Calculated properties

compound  space group  measured  theory  volume [Å³ per atom]
cupric fluoride (CuF2)  Pmmn  CuF2 (P21/c): volume = 11.57 Å³/atom (diffraction)  r2SCAN+rVV10  11.4
Zr3B2S2  P-6m2  -  DFT-r2SCAN  14.4